PBEsol run on beta-Si3N4 in P63/m, -0.8% biaxial strain in the (11-20) plane (remark: without LO-TO splitting) finished: top zone-centre optical mode = 1054 cm^-1; vs lab value: unstrained Si3N4 (P63/m): highest zone-centre phonon 1047 cm⁻¹ (Raman)
PBE run on Sc2GaN3 in Immm, pressurized to 20 GPa (remark: without LO-TO splitting) finished: top zone-centre optical mode = 643 cm^-1
PBEsol run on zirconium(IV) silicate in F-43m (remark: without LO-TO splitting) finished: top zone-centre optical mode = 1045 cm^-1; vs lab value: ZrSiO4 (zircon, tetragonal, I41/amd): highest zone-centre phonon 1008 cm⁻¹ (Raman spectroscopy)
PBE run on ScBCO, two-dimensional (2D) nanosheet, using the InBCO cell parameters (remark: without LO-TO splitting) finished: top zone-centre optical mode = 718 cm^-1
PBEsol run on Hf2Si3C5 in P3m1, +3% biaxial strain in the (11-20) plane, other dimensions held (remark: without LO-TO splitting) finished: top zone-centre optical mode = 803 cm^-1
GFN1-xTB (tight binding) run on CuPt-ordered InAlP2 in R3m (remark: without LO-TO splitting) finished: top zone-centre optical mode = 373 cm^-1
CHGNet 0.3.0 (machine-learned potential) run on L10 NiFe in P4/mmm, +0.75% uniaxial strain along [001] (remark: without LO-TO splitting) finished: top zone-centre optical mode = 162 cm^-1
SevenNet-0 (machine-learned potential) run on Pb2SnTiO6 in Pmm2 (remark: without LO-TO splitting) finished: top zone-centre optical mode = 773 cm^-1